DFT results

1. VGe2 (space group P6_222, No. 180): PBEsol+DMFT largest lasting magnetic moment of any d shell in the paramagnetic regime 0.312 μB, max. instantaneous d moment 1.909 μB, quasiparticle mass renormalization 1.300
2. Hg2CdMgSe4 (space group P3m1, No. 156), (0001)-plane biaxial strain: -1%: SOGGA volume 27.5 A^3/atom
3. Ba3AsClBr2 (space group P4/mmm, No. 123): GGA-PBEsol bulk modulus K 29 GPa
4. CrCuTe2 (space group R-3m, No. 166): TM net spin moment 0.75 μ_B/atom
5. ZnPt3V2 (space group P4/mmm, No. 123): WC N(E) within ~0.2 eV of EF 0.619 states/eV per atom
6. rock-salt SnSb (space group Fm-3m, No. 225): BEEF-vdW calculated band gap 0.00 eV; vs experiment: SnSb (alloy, R-3m): band gap = 0 eV (metallic, no gap)
7. In3Ga4Sb4As3 (space group R3m): MACE-MPA-0 (machine-learned potential) volume 29.9 A^3/atom
8. Ta2Hf2S5Se3 (space group P3m1, No. 156): HSE06+D3(BJ) calculated band gap 0.00 eV
9. Sn2Co2Cu (space group Pmma, No. 51): DFT-LDA (remark: doubtful: it includes the strain energy of another functional's geometry) formation energy -0.16 eV atom⁻¹
10. RbCsO2 (space group C2/c, No. 15): GGA-PBEsol formation energy -1.10 eV atom⁻¹
11. ZnPt6Fe (space group P4/mmm, No. 123): r2SCAN+SOC net spin moment 0.56 μ_B/atom
12. Ti8SiGeC4S2 (space group Imm2, No. 44): WC N(E) within ~0.4 eV of EF 0.371 states/eV per atom
13. antiperovskite CuCo3N: PET-OMat-S (machine-learned potential) bulk modulus K 183 GPa
14. pyrite-type SiN2, (001)-plane biaxial strain: +1.2%: GGA-PBEsol (remark: doubtful) hole effective mass (harmonic mean over directions) 0.719 m0
15. NiOsSc2 (space group P4/mmm, No. 123): PET-OMat-S (machine-learned potential) formation energy -0.48 eV atom⁻¹
16. HgPb7Se7Te (space group P3m1, No. 156): TM calculated band gap 0.00 eV
17. cubic perovskite MnTlCl3 (space group Pm-3m, No. 221): SCAN net spin moment 0.00 μ_B/atom
18. Co6GaAl5 (space group Cmmm), +1% biaxial strain in the (001) plane, other dimensions held: r²SCAN N(E) within ~0.4 eV of EF 0.487 states/eV per atom, strain energy Es 3.242 meV per atom, mean in-plane stress σ∥ (positive = tensile) 4.440 GPa
19. Hf4Se7Te (space group P3m1), -4.5% biaxial strain in the (0001) plane, other dimensions held: rVV10 N(E) within ~0.4 eV of EF 0.204 states/eV per atom, strain energy Es 44.32 meV per atom, mean in-plane stress σ∥ (positive = tensile) -6.549 GPa
20. MnK2GeF6 (space group R-3, No. 148): HSE lattice parameter a 6.108 angstrom, cell parameter along the c axis 14.73 angstrom, mass per unit volume 3.346 g/cc, nearest-neighbor distance averaged over all atoms 2.251 angstrom, min. F–1NN distance 2.120 angstrom, maximum distance from F to its first-shell neighbors 2.229 angstrom
21. Ag2S (space group Cmcm, No. 63): B1WC calculated band gap 2.08 eV; vs experiment: Ag2S (α): band gap = 1.0 eV (approximate)
22. ErAgTe2 (space group P-421m), at 4 GPa: r²SCAN highest spin moment of any atom 2.909 μB
23. Al4CoRu2 (space group R-3m, No. 166): GGA-PBEsol lowest optical phonon frequency at Γ (imaginary shown as negative) 105.3 cm-1
24. NbMoAs3 (space group C2/m, No. 12): PET-OMAD-S (machine-learned potential) lowest optical phonon frequency at Γ (imaginary shown as negative) 51.02 cm-1